Simulation summary

Tl₂ZrSnS₄ (C2/c, no. 15) by hybrid DFT (HSE06) → calculated electronic band gap 1.3 eV
CsTl2BiBr6 (P21) by r²SCAN+rVV10 → calculated electronic band gap 3.4 eV
WMo₃O₁₂ (Pm, no. 6) by DFT (r2SCAN) → calculated electronic band gap 0.0 eV
KMnCrCl₆ (R3, no. 146) by DFT (PBE) → calculated electronic band gap 1.0 eV
Cu₄O₃ (I4₁/amd, no. 141) by DFT (r2SCAN) → calculated electronic band gap 0.6 eV; vs lab value: Cu4O3 (paramelaconite, I41/amd): optical gap = 1.75 eV (298 K, approximate, sputtered film, direct allowed transition assumed, Tauc plot)
K₄ZnTe₃O₁₂ (R3̄m, no. 166) by hybrid DFT (HSE06) → calculated electronic band gap 2.9 eV
TiCoAs (Pnma, no. 62) by r²SCAN+rVV10 → calculated electronic band gap 0.0 eV
U₃Rh₃Ga₈ (Imm2, no. 44) by DFT (r2SCAN) → calculated electronic band gap 0.0 eV
iron aluminate (I4₁/amd, no. 141) by hybrid DFT (HSE06) → calculated electronic band gap 3.5 eV
CaH(BH₄) (P3m1, no. 156) by hybrid DFT (HSE06) → calculated electronic band gap 4.3 eV
LaPt2Si2 (P4/nmm), no spin by DFT (r2SCAN) → calculated electronic band gap 0.0 eV; vs lab value: LaPt2Si2 (P4/nmm): band gap = 0 eV (a metal, no gap)
cotunnite-type PbBr2 (Pnma) by hybrid DFT (HSE06) → calculated electronic band gap 4.1 eV; vs lab value: optical gap = 3.93 eV (8 K, two-photon excitation spectroscopy)
SrCdSiS₄ (Ama2, no. 40) by DFT (PBE) → calculated electronic band gap 2.7 eV; vs lab value: band gap = 3.61 eV (orthorhombic layered, powder, UV-vis-NIR diffuse reflectance)
Mn₂CH₂ (P3̄m1, no. 164) by DFT (r2SCAN) → calculated electronic band gap 0.0 eV
PdSBr₂ (P1̄, no. 2) by hybrid DFT (HSE06) → calculated electronic band gap 2.1 eV
MgNiRh2B (P4/mmm) by DFT (r2SCAN) → calculated electronic band gap 0.0 eV
BPO4 (P1) by DD-r²SCANH → calculated electronic band gap 11.9 eV
nickel stannate (R3̄, no. 148) by DFT (r2SCAN) → calculated electronic band gap 1.8 eV
LiTaOF₄ (P4/n, no. 85) by hybrid DFT (HSE06) → calculated electronic band gap 6.5 eV
Pr₂WN₄ (Fd3̄m, no. 227) by hybrid DFT (HSE06) (remark: 4f levels left out) → calculated electronic band gap 0.8 eV
K4Ca2As2Te (I4/mmm) by an optimally tuned hybrid with spin-orbit coupling → calculated electronic band gap 2.7 eV
KCuO (I4₁/amd, no. 141) by DFT (r2SCAN) → calculated electronic band gap 1.4 eV
LuAlF₆ (Fm3̄m, no. 225) by hybrid DFT (HSE06) → calculated electronic band gap 9.5 eV
LiRhSi2O6 (C2/c) by hybrid DFT (HSE06) → calculated electronic band gap 3.9 eV